Simulation summary

Within SevenNet-l3i5 (machine-learned potential), Ni2AuIn3 (Cccm, #66) (remark: without LO-TO splitting) is found to have a highest Γ-point phonon frequency of 228 cm-1.
Within PBEsol, ordered Ga0.25Al0.75As (Cm, #8) (ordered Cm structure with 42% unlike-atom pairs) is found to have an atomic volume of 22.9 Å^3/atom.
zinc oxide (R-3m, #166) (cell parameters taken from NiO) was studied in PBEsol, where its computed band gap equals 1.35 eV. In experiments on unstrained ZnO (phase not stated), the band gap is 3.2 eV (near room temperature).
K2PtC2 (P-3m1, #164) ((0001) biaxial strain, ε = -1%) was studied in PBE, where its unit cell dimension a equals 5.136 Å, its c equals 5.227 Å, its ρ_calc equals 4.135 g/cc, its average distance from each atom to its closest neighbor equals 2.110 Å, its min. Pt–1NN distance equals 1.976 Å and its first-shell Pt bond distance (max.) equals 1.976 Å. In the lab, unstrained K2PtC2 (P-3m1) shows a = 5.094, c = 5.227 Å (4 K, neutron powder diffraction).
Within PBE, a two-dimensional crystal of ordered W0.25Mo0.75O3 (remark: doubtful: it includes the strain energy of another functional's geometry) is found to have a formation energy from the elements of -1.93 eV atom⁻¹.
double perovskite Sr2CoReO6 was studied in PBE+U, where its atomic volume equals 12.7 Å^3/atom. In experiments on it, the volume is 12.30 Å³/atom (diffraction).
Within PBE0@PBE, tetragonal hafnia is found to have a computed band gap of 7.20 eV. As measured, HfO2 (P21/c) has a band gap of 5.9 eV.
Within PBE+D3(BJ), Ga4TeSe3 (P3m1) (-0.75% uniaxial strain along [1-100]) is found to have an average transverse strain of 0.186 %.
indium monotelluride (P63/mmc, #194) was studied in PBEsol, where its computed band gap equals 0.20 eV. When InTe (P63/mmc) is measured, the band gap is 1.8 eV (film, 2 layers, scanning tunnelling spectroscopy).
Within revPBE, antiperovskite Sr3PbO (Pm-3m) (remark: doubtful) is found to have a G_VRH of 31.23 GPa, a Hill Young's modulus E_H of 73.47 GPa, a C11 of 71.60 GPa, a C12 of 20.94 GPa, a C44 of 35.92 GPa and an isotropic Poisson ratio (VRH) of 0.176.
wurtzite InP (P63mc) was studied in PBE, where its atomic volume equals 26.6 Å^3/atom. As measured, InP (F-43m) has a volume of 25.27 Å³/atom (diffraction).
Within rigid-ion Morse (force field), Ba2SrZr3O9 (Pmm2) (remark: doubtful; without LO-TO splitting) is found to have a highest Γ-point phonon frequency of 880 cm-1.